First-principles data

Ta<sub>6</sub>AlSiC<sub>4</sub> (P-6m2) was studied in PET-OMat-S (machine-learned potential), where its compression modulus equals 232 GPa.

W2VGeSi5 (Cm) was studied in MACE-MPA-0 (machine-learned potential), where its compression modulus equals 237 GPa.

Within PET-OMat-S+D3(BJ) (machine-learned potential), TaVMo2O11 (R3m) is found to have a compression modulus of 67 GPa.

W<sub>3</sub>ZrSe<sub>8</sub> (P-6m2) was studied in GFN1-xTB (tight binding), where its compression modulus equals 52 GPa.

Within PET-OMat-S (machine-learned potential), Cd<sub>5</sub>ZnS<sub>3</sub>Se<sub>3</sub> (P3m1) is found to have a compression modulus of 50 GPa.

Within SevenNet-l3i5 (machine-learned potential), BiNbN<sub>2</sub>Cl<sub>2</sub> (Cmmm) is found to have a compression modulus of 101 GPa.

Experimentally, Ni (Fm-3m) has a bulk modulus of 183 GPa (polycrystal, 293 K). Ni was studied in vdW-DF-cx, where its compression modulus equals 221 GPa.

TiPtSi2 (P4/mmm) (on the lattice of TiNiSi2) was studied in MACE-MPA-0 (machine-learned potential), where its compression modulus equals 378 GPa.

In experiments on Ge (phase not stated), the bulk modulus is 76.8 GPa (73 K, cubic, from single-crystal elastic constants). hexagonal-diamond Ge (P63/mmc) was studied in r2SCAN meta-GGA, where its compression modulus equals 71 GPa.

ordered AlSe<sub>0.25</sub>S<sub>0.75</sub> (Pm) was studied in DFT (PBEsol), where its compression modulus equals 31 GPa.

Within MEAM (force field), MnFeCo<sub>3</sub>Ni<sub>3</sub> (R-3m) is found to have a compression modulus of 203 GPa.

As measured, unstrained YS (Fm-3m) has a bulk modulus of 96.9 GPa (single crystal, sound velocity at 30 MHz). YS (Fm-3m) (at the lattice parameters of LaS) was studied in PET-MAD-S 1.6 (machine-learned potential), where its compression modulus equals 42 GPa.

Within PET-OMAD-S+D3(BJ) (machine-learned potential), AsPS<sub>3</sub> (C2/m) is found to have a compression modulus of 33 GPa.

AsN (Cmc21) was studied in DFT-LDA, where its compression modulus equals 57 GPa.

YBa2NbO6 (P4/mmm) was studied in SevenNet-l3i5 (machine-learned potential), where its compression modulus equals 128 GPa.

NaCsGeF<sub>6</sub> (F-43m) was studied in PET-MAD-S 1.6 (machine-learned potential), where its compression modulus equals 29 GPa.